Within PBEsol+SOC, the nickel oxide NiO (space group R-3m) (+1.5% [1-100] uniaxial strain) is found to have a total magnetic moment per atom of 0.0 μ_B/atom. Within SevenNet-0 (machine-learned potential), Zr6GeP2 (space group P-62m) is found to have an E_form of -0.9 eV per atom. the sodium barium cobalt hydride NaBaCoH6 (space group F-43m) (shear strain of +3.38% between the [110] and [001] directions) was studied in PET-OMat-S (machine-learned potential), where its E(ε) − E(0) equals 0.398 meV atom⁻¹ and its shearing stress equals 0.325 GPa. Within r²SCAN-L, tetragonal Cr2B (external pressure of 4.5 GPa) is found to have an atomic volume of 9 Å^3/atom. Measurements on Cr2B (I4/mcm) at ambient pressure find a volume of 9.67 Å³/atom (diffraction). C10H4F3NO2S (space group P21/c) was studied in HSE06+D3(BJ), where its lowest ω_opt(Γ) (< 0 if imaginary) equals 14.00 cm^-1. the hafnium niobium germanide Hf2NbGe2 (space group P4/mbm) was studied in PBEsol, where its C33 equals 235.0 GPa, its C44 equals 119.7 GPa, its Poisson's ratio (Hill) equals 0.239, its isotropic aggregate V_P equals 5.135 km/s, its S-wave velocity of the polycrystalline material equals 3.006 km/s and its Debye temperature Θ_D from the average sound velocity equals 381.4 K. Within PBEsol, Ca4Mn3Zn intermetallic (space group Pmm2) is found to have an atomic volume of 25 Å^3/atom. Ge3Si4C3 (space group R3m) (external pressure of 4.5 GPa) was studied in TM, where its density of states within about 0.2 eV of the Fermi energy equals 0.159 states/eV per atom. the indium magnesium antimonide InMgSb (space group R3m) was studied in r²SCAN, where its density of states within about 0.2 eV of the Fermi energy equals 0.305 states/eV per atom. Mg2SnCdSe4 (space group C2/m) (+1.5% biaxial strain in the (010) plane) was studied in HSE06, where its longest Se bond length in the first coordination shell equals 2.983 Å and its ε_⊥ (normal to the (010) plane) equals -1.137 %. Within PBEsol, TiFe3Al2 intermetallic (space group P4/mmm) ((001) in-plane biaxial strain of -3.6%, no out-of-plane cell relaxation) is found to have an E(ε) − E(0) of 48.17 meV atom⁻¹ and a half-trace of the in-plane stress tensor (compression negative) of -19.24 GPa. Within MACE-MPA-0 (machine-learned potential), Ag12Al5Zn (space group P-62m) (remark: without LO-TO splitting) is found to have a highest phonon wavenumber at q = 0 (without LO–TO splitting) of 244 cm^-1. Within MS1, MnNi6Al (space group P4/mmm) is found to have a density of states within about 0.2 eV of the Fermi energy of 0.431 states/eV per atom, a spin polarisation in the vicinity of the Fermi level of -3.69 % and a largest atomic spin magnetic moment of 3.605 μ_B. MgTaPdAu intermetallic (space group P4mm) was studied in PBEsol, where its atomic volume equals 16 Å^3/atom. Within PBEsol, CdBe7S5Se3 (space group P3m1) is found to have an onset energy of strong light absorption (abs. coeff. 10/μm) of 4.195 eV, a R(589 nm) of 20.58 %, a real refractive index (589 nm) of 2.660, an optical constant k at λ = 589 nm of 0.049, a real refractive index (193 nm) of 3.318 and an optical constant k at λ = 193 nm of 2.577. Within SevenNet-0 (machine-learned potential), the magnesium vanadium oxide Mg2V2O7 (space group C2/m) is found to have a bulk modulus B of 96 GPa. Within optPBE-vdW, Ta4MoRuC2N4 (space group Cm) (+0.5% biaxial strain in the (001) plane) is found to have an atomic volume of 12 Å^3/atom. the scandium chromium boride ScCr2B6 (space group P6/mmm) was studied in LDA, where its computed band gap equals 0.0 eV. Zr3Ir2Cu intermetallic (space group Cmmm) (-1.5% [001] uniaxial strain) was studied in MGGAC, where its computed band gap equals 0.0 eV. C6H11NO5 (space group P1) (at 4 GPa) was studied in HSE06+D3, where its cell length a equals 5.226 Å, its b lattice parameter equals 5.580 Å, its c-axis lattice parameter equals 6.153 Å, its ρ equals 1.823 g/cm³, its average nearest-neighbour interatomic distance equals 1.077 Å and its shortest center-to-vertex distance in the N coordination polyhedron equals 1.036 Å. the nickel nitride Ni2N (space group Pbcn) was studied in r²SCAN, where its ρ equals 7.769 g/cm³, its average nearest-neighbour interatomic distance equals 1.867 Å, its cell length a equals 4.184 Å, its b lattice parameter equals 5.611 Å, its c-axis lattice parameter equals 4.785 Å and its average nearest-neighbor distance at the 3-coordinate Ni site equals 1.921 Å. CoNi2Cu3Al6 intermetallic (space group Pm) was studied in r²SCAN, where its total magnetic moment per atom equals 0.1 μ_B/atom. Within LDA, NbRuCoAl intermetallic (space group Pmmm) is found to have a lowest ω_opt(Γ) (< 0 if imaginary) of 143.3 cm^-1. Ti2Ag5 intermetallic (space group I4/mmm) was studied in PBEsol, where its cell length a equals 2.863 Å, its c-axis lattice parameter equals 28.33 Å, its ρ equals 9.081 g/cm³ and its average nearest-neighbour interatomic distance equals 2.834 Å.